DFT results

- beta-Sn (I4₁/amd, No. 141), -2.4% [100] uniaxial strain: GGA-PBEsol minimum optical phonon frequency ω_min at the Γ point (imaginary modes negative) 38.09 cm-1, electron-phonon coupling constant λ 0.803, electron mean free path at 300 K 8.882 nm [lab value: unstrained Sn (I41/amd): electron–phonon coupling constant 0.72 (inversion of superconducting tunnelling spectra)]
- VB₂ (R3̄m, No. 166), +0.8% [0001] uniaxial strain: HSE (remark: without LO-TO splitting) ω_max(Γ) 1001 cm-1
- SrPbP (P4/nmm, No. 129), external pressure of 3 GPa: r²SCAN change in cell volume -6.083 %
- RbScHgBr₆ (P312, No. 149): MACE-MPA-0 (machine-learned potential) atomic volume 39 Å³/atom
- LaNiZnGe₂ (I4̄m2, No. 119), at the lattice parameters of LaPdZnGe₂: SCAN+rVV10 DOS near EF (about ±0.2 eV) 0.296 states/eV per atom
- LaAgO3 (Ama2), on the lattice of LaCuO3: GGA-PBEsol (remark: without LO-TO splitting) ω_max(Γ) 671 cm-1
- Ti (Pm3̄n, No. 223): r²SCAN net magnetic moment μ 0.9 Bohr magnetons per atom
- L12 Ni3Ge (Pm-3m), +1.6% uniaxial strain along [111]: r²SCAN lattice parameter along the a axis 3.542 angstrom, crystal density 9.295 g cm⁻³, average nearest-neighbor distance 2.488 angstrom, shortest Ge–neighbor distance in the first coordination shell 2.488 angstrom, first-shell Ge bond distance (max.) 2.521 angstrom, average lateral strain -0.401 % [lab value: unstrained Ni3Ge (Pm-3m): a = 3.572 Å]
- Pt₂Te (P6₃/mmc, No. 194): MACE-MPA-0 (machine-learned potential) minimum optical phonon frequency ω_min at the Γ point (imaginary modes negative) 57.60 cm-1
- Fr₅CuO₂Po (P4/mmm, No. 123), +1% [110] uniaxial strain: HSE calculated VBM–CBM gap 1.3 eV
- Sn₂SiGe₃ (Cm, No. 8): r2SCAN-L (remark: doubtful: it includes the strain energy of another functional's geometry) heat of formation 0.1 eV atom⁻¹
- MgZnGeSe₄ (I4̄, No. 82): SevenNet-l3i5 (machine-learned potential) C44 21.65 GPa, highest Gamma-point phonon wavenumber of the calculated cell 281.4 cm-1, νH 0.294, longitudinal acoustic velocity (polycrystalline average) 3.568 km s⁻¹, isotropic aggregate VS 1.927 km s⁻¹, θD from elastic constants 216.2 K